First-principles data

Compound; Symmetry; Case; Method; Remark; Result; experimental value
Pb6S2SeTe3; C2/m; -; DFT-PBEsol; -; 50th-percentile optical transition energy 2.150 eV; -
ZnV2Se4; C2/m; -; PET-OMat-S (machine-learned potential); -; formation energy from the elements -0.63 eV atom⁻¹; -
PdAgZnGa; F-43m; -; DFT-HSE06; -; "elastic constant C44 59.30 GPa; VRH Poisson's ratio 0.385"; -
RuCo2Ni2Al5; R3m; -; DFT-HSE06; -; "density of states N(E) averaged over approximately EF ± 0.2 eV 0.168 states/eV per atom; spin polarization near EF 12.53 %; maximum spin magnetic moment on a single atom 1.464 μ_B"; -
C10H4Br2N4S4; P21/c; at p = 3 GPa; HSE06+D3(BJ); -; calculated band gap 1.91 eV; -
Sr2In; P-62m; -; PET-OMAD-S (machine-learned potential); -; "VRH shear modulus G 11.23 GPa; isotropic Young's modulus in the Voigt–Reuss–Hill (VRH) scheme 28.69 GPa; elastic constant C11 35.84 GPa; elastic constant C12 15.52 GPa; elastic constant C13 16.04 GPa; elastic constant C33 27.78 GPa"; -
SnSi7; P-4m2; -; PBE0@PBE; -; calculated minimum direct band gap 1.469 eV; -
W2CoPtNi2; P4mm; -; PET-OMat-S (machine-learned potential); -; mean atomic volume 13.3 A^3/atom; -
AuAgBr5; C2/m; biaxial ε∥ = +0.8%, (100) plane; r²SCAN+D3(BJ); -; "density of states N(E) averaged over approximately EF ± 0.2 eV 0.337 states/eV per atom; energy difference ΔE with respect to the unstrained lattice 0.732 meV atom⁻¹; average in-plane stress (tensile positive) 0.439 GPa"; -
Föppl-structure LiO; -; biaxial ε∥ = -1.5%, (10-10) plane; DFT-r2SCAN; -; mean atomic volume 7.7 A^3/atom; unstrained LiO (P63/mmc): volume 8.37 Å³/atom (diffraction)
Fe2ZnSi; P4/mmm; +1.5% uniaxial strain parallel to [001]; DFT-PBEsol; -; mean atomic volume 11.0 A^3/atom; -
SnMg5Se4Te2; P3m1; -; rSCAN; doubtful: it includes the strain energy of another functional's geometry; formation energy from the elements -1.09 eV atom⁻¹; -
Mn2FePtPd2; P4mm; on the lattice of Mn2FePtNi2; mBEEF; -; "density of states N(E) averaged over approximately EF ± 0.2 eV 0.425 states/eV per atom; spin polarization near EF -39.05 %; maximum spin magnetic moment on a single atom 3.951 μ_B"; -
MgBi2O4; C2/m; at p = 3 GPa; DFT-r2SCAN; -; conduction-band effective mass 0.70 m_e; -
Ti2GeN; P63/mmc; strained +6.75% in shear between [0001] and [1-100]; WC; -; density of states N(E) averaged over approximately EF ± 0.2 eV 0.546 states/eV per atom; -
CaPdSn2; Cmcm; -; HSEsol; -; density of states N(E) averaged over approximately EF ± 0.2 eV 0.319 states/eV per atom; -